Calculated properties

| compound | space group | case | theory | remark | calculated bandgap energy [eV] | lab value |
|---|---|---|---|---|---|---|
| PdBaO<sub>3</sub> | P6<sub>3</sub>mc | uniaxial strain ε = -2.4% along [11-20] | GW (G0W0@HSE06) | - | 3.82 | - |
| La<sub>4</sub>Se<sub>3</sub>O<sub>4</sub> | Amm2 | -1.6% equibiaxial strain in (010) | HISS | - | 2.19 | unstrained La4Se3O4 (Amm2): optical gap = 1.9 eV (roughly, at an unstated temperature, by diffuse reflectance) |
| PdPt2Sb2 | R-3m | +2% uniaxial strain along [1-100], other dimensions held | r2SCAN+SOC | - | 0.00 | - |
| Cd<sub>3</sub>Mg<sub>2</sub>S<sub>5</sub> | Imm2 | +1% equibiaxial strain in (100) | PBEsol | - | 1.55 | - |
| Ba3CaO4 | Pm-3m | - | PBEsol | - | 1.93 | - |
| half-Heusler ZnNaSb | - | - | r²SCAN | - | 0.47 | - |
| Mg<sub>2</sub>RbCsAs<sub>2</sub> | P4mm | in the unit cell of CsRbMg<sub>2</sub>P<sub>2</sub> | HSE06 | - | 2.06 | - |
| Mg2SSe | P-4m2 | -1.2% uniaxial strain along [001] | DD-PBE0 | - | 4.38 | - |
| InAsO<sub>4</sub> | I4<sub>1</sub>/a | - | GW (G0W0@PBE) | - | 2.81 | - |
| Ba<sub>2</sub>TeO | P4/mmm | - | r2SCANh | - | 2.00 | Ba2TeO (P4/nmm): band gap = 2.93 eV (single crystal, optical absorption edge) |
| AlSiTe<sub>3</sub> | C2/m | - | HSE06 | - | 1.71 | - |
| Mo<sub>5</sub>HfGe<sub>2</sub> | P-4m2 | - | PBEsol | - | 0.00 | - |
| ZnPd<sub>3</sub> | Pm-3m | - | WC | - | 0.00 | - |
| Hg5Se2Te3 | R3m | +1.5% uniaxial strain along [1-100], other dimensions held | HSE06 | - | 0.00 | - |
| ZnLi<sub>3</sub> | I4/mmm | - | LDA | - | 0.00 | - |
| AlGa<sub>3</sub>N<sub>3</sub>P | P3m1 | - | vdW-DF-cx | - | 0.00 | - |
| RuLiF<sub>6</sub> | P312 | +2.4% (0001) biaxial strain, out-of-plane dimension fixed | HSE06 | - | 3.56 | - |
| KNbS3 | R-3 | - | HSE06 | - | 2.13 | - |
| Mg<sub>2</sub>SeTe | R-3m | -0.8% equibiaxial strain in (0001) | HSE06 | - | 1.08 | - |
| ZnMg<sub>3</sub>O<sub>4</sub> | R-3m | uniaxial strain ε = -1.5% along [0001] | PBEsol+U | - | 3.80 | - |
| Mg<sub>2</sub>HgCd<sub>2</sub>S<sub>5</sub> | R3m | - | optB86b-vdW | - | 0.92 | - |
| Ga2SnPbSe2 | R3m | - | HSE06 | - | 0.00 | - |
| CsKNa2Te2 | P4mm | +1.2% biaxial strain in the (110) plane | r²SCAN | - | 2.39 | - |
| WMoPt2 | Pmm2 | - | OFR2 | - | 0.00 | - |
| ScPSe3 | P21/m | - | rev-vdW-DF2 | - | 0.36 | - |
| GaScSe2Te | Imm2 | - | HSE12s | doubtful | 0.27 | - |
| VSnHf<sub>2</sub>O<sub>8</sub> | Cmm2 | - | LDA+U | - | 1.40 | - |
| Ga<sub>5</sub>PAsSb<sub>3</sub> | R3m | -1.6% equibiaxial strain in (10-10) | r2SCAN+D3(BJ)-ATM+SOC | - | 0.00 | - |
| Hf2SnGeO8 | Cmmm | - | GW (G0W0@r2SCAN) | - | 3.95 | - |
| thortveitite-type In<sub>2</sub>Ge<sub>2</sub>O<sub>7</sub> | C2/m | +1.5% equibiaxial strain in (001) | HSE06 | - | 3.75 | unstrained In2Ge2O7 (C2/m): band gap = 4.43 eV |
| HfVGa | P4/nmm | - | HISS | - | 0.00 | - |
| RbAlBiH | P3m1 | - | HSE06 | - | 1.23 | - |